Within EAM (force field), NiAl2 (I4/mmm, No. 139) is found to have a volume of 15 Å³ per atom. Within r2SCAN+D3(BJ), Hf2Nb2SeS3Te4 (P1) is found to have a mean distance from S to its 3 nearest neighbours of 2.490 Å. Within r2SCAN+SOC, Ba4MgIn (P4/mmm) is found to have a volume of 49 Å³ per atom. A bromine-on-fluorine substitution (BrF) in a sheet of CuF3 (copper(III) fluoride) (1 in 24) was studied in r2SCAN+D4, where its substitution energy equals 1.6 eV. Within RPA@r2SCAN, LiCrCoIO6 (R3, No. 146) (remark: doubtful: it includes the strain energy of another functional's geometry) is found to have an energy of formation of -1.2 eV per atom. A neutral titanium vacancy (Vac_Ti) (site 3 of 3) in HfTi3VN5 (Cm, No. 8) (30-atom cell) was studied in DFT (PBEsol), where its density of states within about 0.4 eV of the Fermi level equals 0.393 states/eV per atom, its spin polarisation near the Fermi level equals 4.05 %, its net spin moment of the cell equals 0.708 μB and its largest spin moment on one atom equals 0.311 μB. Within MACE-MPA-0 (machine-learned potential), a germanium-on-carbon substitution (GeC) in Ta3Al2C (P4132, No. 213) (1 in 4) is found to have a substitution energy of 3.1 eV. Ag8In3 (C2/m) was studied in PET-OMAD-S (machine-learned potential), where its bulk modulus equals 94 GPa. Within hybrid DFT (HSE06), the (101) facet of PdCo2Ge2 (P4/mbm, No. 127) (8.8 Å film) is found to have a theoretical band gap of 0.0 eV. Within SevenNet-0 (machine-learned potential), KMnVF6 (P312, No. 149) is found to have a shear modulus (Hill average) of 11.51 GPa, a Young's modulus (Hill average) of 30.54 GPa, an elastic constant C11 of 60.18 GPa, an elastic constant C12 of 34.71 GPa, an elastic constant C13 of 18.04 GPa and an elastic constant C33 of 29.50 GPa. MoCoGe (Pnma, No. 62) was studied in DFT (PBEsol), where its density of states within about 0.4 eV of the Fermi level equals 0.923 states/eV per atom. Within DFT (PBEsol), the (010) facet of GeSi2 (P21/m, No. 11) (7.8 Å film, hydrogen-capped) is found to have a surface energy relative to the bulk and H2 molecules of 0.214 J/m². Within DFT (PBEsol), Mg2BeS2Se (I4mm, No. 107) is found to have a lattice constant a of 3.663 Å, a lattice constant c of 15.00 Å, a density of 3.311 g/cm³, a mean distance to the nearest neighbour of 2.371 Å and a mean distance from Be to its 6 nearest neighbours of 2.511 Å. Within DFT (PBEsol), ZnIn2Se4 (zinc indium selenide) (P-42m, No. 111) is found to have a mean electron mass of 0.11 electron masses. Within DFT (PBEsol), Ti3Pd2PtIn3 (P-62m) is found to have a density of states within about 0.4 eV of the Fermi level of 0.712 states/eV per atom, a spin polarisation near the Fermi level of 2.43 % and a largest spin moment on one atom of 0.311 μB. Within hybrid DFT (HSE06), Zn5In2Se8 (I-4m2, No. 119) is found to have an energy of formation of -0.8 eV per atom. YCu2AlGa (Fmm2, No. 42) was studied in MS0, where its volume equals 17 Å³ per atom. An arsenic-on-manganese substitution (AsMn) in AlB2-type manganese diboride (P6/mmm, No. 191) (1 in 8) was studied in DFT (r2SCAN) (remark: not the ground state), where its lattice constant a equals 3.007 Å, its lattice constant c equals 3.271 Å, its mean distance from the doped site to its 12 nearest neighbours equals 2.449 Å and its change in volume per atom equals 7.701 %. Within hybrid DFT (HSE06), Sc4InBiN2 (Amm2, No. 38) is found to have a theoretical band gap of 0.0 eV. A barium-on-lanthanum substitution (BaLa) in La2Ir3CoSi4 (P-4m2, No. 115) (1 in 6) was studied in DFT (PBEsol) (remark: doubtful: it relaxed to a cell whose proportions differ from the given one's by over 8%), where its density of states within about 0.4 eV of the Fermi level equals 0.518 states/eV per atom. A tungsten-on-cadmium substitution (WCd) in CdIn2O4 (cadmium indate) (I41/amd, No. 141) (1 in 4) was studied in DFT (r2SCAN) (remark: doubtful: the moment doesn't fit the electron count, so bands are partly filled on this k-mesh), where its net spin moment of the cell equals 2.111 μB and its largest spin moment on one atom equals 1.008 μB. A neutral carbon vacancy (VC) (site 1 of 2) in ZrTi5C6 (C2/m, No. 12) (36-atom cell) was studied in MVS, where its density of states within about 0.4 eV of the Fermi level equals 0.183 states/eV per atom. Within DFT (r2SCAN), a rhenium-on-molybdenum substitution (ReMo) (next to 8 W) in TaW3Mo4 (Pmmm, No. 47) (1 in 16) is found to have a lattice constant a of 3.169 Å, a lattice constant b of 4.487 Å, a lattice constant c of 8.970 Å, a mean distance from the doped site to its 8 nearest neighbours of 2.740 Å and a change in volume per atom of -0.151 %. A neutral tellurium vacancy (VTe) (site 2 of 5) in Sb4SeTe5 (Cm, No. 8) (30-atom cell) was studied in HSE06+D3, where its theoretical widest gap near the Fermi level equals 0.515 eV and its theoretical gap between filled and empty levels equals 0.515 eV. Within DFT (PBEsol), IrB3 (P-6m2, No. 187) is found to have a volume of 8 Å³ per atom. Na3Sr2CaSb2Bi (Amm2, No. 38) was studied in DFT (PBEsol), where its hole mass (harmonic mean over directions) equals 0.227 m_e, its shear modulus (Hill average) equals 22.54 GPa, its Young's modulus (Hill average) equals 54.49 GPa, its Poisson's ratio (Hill average) equals 0.209 and its longitudinal speed of sound in a polycrystal equals 3.705 km/s. The (10-10) facet of HfAgZn (P-62m, No. 189) (20.1 Å film) was studied in MACE-MPA-0 (machine-learned potential), where its surface energy equals 1.4 J/m². A nickel-on-vanadium substitution (Ni_V) in A15 V3Pd (1 in 24) was studied in DFT (r2SCAN), where its lattice constant a equals 4.769 Å, its mean distance from the doped site to its 14 nearest neighbours equals 2.760 Å and its change in volume per atom equals -0.732 %. When PdSe2 (puckered pentagonal layered, Pbca) is measured, the work function is 4.88 eV (film, 20 layers, Kelvin probe force microscopy). Within HSE06+D3(BJ), a sheet of 1T-PdSe2 (P-3m1) (3 layers) is found to have a work function of 5.2 eV. In experiments on Cr (Im-3m), the work function is 4.44 eV (photoelectric). Within DFT (r2SCAN), the (111) facet of δ-chromium (5.5 Å film) is found to have a work function of 4.0 eV. TaNi3 (Pm-3n, No. 223) was studied in DFT (LDA), where its density of states within about 0.4 eV of the Fermi level equals 0.856 states/eV per atom. An arsenic-on-tellurium substitution (AsTe) in CuAlSTe (Cc, No. 9) (1 in 10) was studied in DFT (r2SCAN) (remark: doubtful: the moment doesn't fit the electron count, so bands are partly filled on this k-mesh), where its theoretical widest gap near the Fermi level equals 1.739 eV and its theoretical gap between filled and empty levels equals 0.000 eV.